Calculated properties

At the r²SCAN+rVV10 level, Na3Mg2(CN2)2(N3)3 (space group C2/m) shows a volume of 12.2 Å³/atom.
According to DFT-PBE, pyroxene-type BiGaO3 has a volume of 14.5 Å³/atom.
At the DFT (r2SCAN) level, Ti2ZnB2 (space group P-6m2) shows a bulk modulus of 152 GPa.
At the PBE0 level, LaZr2F11 (space group Ibam) shows a formation energy of -4.08 eV/atom.
At the r²SCAN+rVV10 level, AgBi(CO3)2 (space group R-3) shows a magnetic moment of 0.00 μB/atom.
At the DFT-PBE level, CuVCl4 (space group I-4) shows a density of 2.42 g/cm³, an energy above competing phases of 48 meV/atom and a cohesive energy of 3.41 eV/atom.
At the DFT (r2SCAN) level, RbCuFeF7 (space group I4mm) shows a magnetic moment of 0.00 μB/atom.
According to r²SCAN+rVV10, AgIn5Po8 (space group P-42m) has a formation energy of -0.23 eV/atom.
According to DFT (r2SCAN), LiAuF6 (lithium hexafluoroaurate) (space group P-31c) has a formation energy of -1.63 eV/atom.
Experiment gives BaGeF6 (R-3m) a volume of 13.63 Å³/atom (diffraction). According to r²SCAN+rVV10, BaGeF6 (barium hexafluorogermanate) (space group R-3m) has a volume of 13.6 Å³/atom.
According to PBE+D3, Cl2·H2O (space group P21) has a volume of 17.8 Å³/atom.
At the r²SCAN+rVV10 level, TlSbO3 (space group I4132) shows a formation energy of -1.31 eV/atom.
At the DFT-PBE level, Na4(BO3)Cl (space group R3m) shows a formation energy of -1.80 eV/atom.
At the DFT (r2SCAN) level, CrHf2CN2 (space group P-3m1) shows a magnetic moment of 0.00 μB/atom.
According to HSEsol, Tl2HgSiTe4 (space group I-42m) has a calculated band gap of 0.81 eV.
According to DFT (r2SCAN), RbNaS (space group P4/nmm) has a density of 2.78 g/cm³ and an energy above competing phases of -36 meV/atom.
At the DFT (r2SCAN) level, stannite Cu2HgSnSe4 shows a magnetic moment of 0.00 μB/atom.
At the G0W0 from r²SCAN (with r²SCAN's spin-orbit coupling added) level, Sr3P2S8 (space group P-3m1) shows a calculated least direct gap by G0W0 with spin-orbit coupling of 3.37 eV and a calculated excess of the least direct gap over the band gap by G0W0 with spin-orbit coupling of 0.00 eV.
At the r²SCAN+U level, FeMoBr6 (space group P-31m) shows a volume of 31.8 Å³/atom.
According to DFT (r2SCAN), La2IrAu3Ga4 (space group P4mm) has a formation energy of -0.77 eV/atom.
At the HSEsol level, Cs2PdBr5 (space group P4/mmm) shows a volume of 36.9 Å³/atom.
According to DFT (r2SCAN), Ba2PdPt2B2 (space group C2/m) has a magnetic moment of 0.00 μB/atom.
According to r²SCAN+D4, Cd(OH)2·H2O (space group Cm) has a formation energy of -1.10 eV/atom.
As measured, BaBi2O6 (P-31m) has a band gap of 2.6 eV (powder, 295 K, diffuse reflectance). According to r²SCANh, BaBi2O6 (space group P63/mcm) has a calculated band gap of 2.63 eV.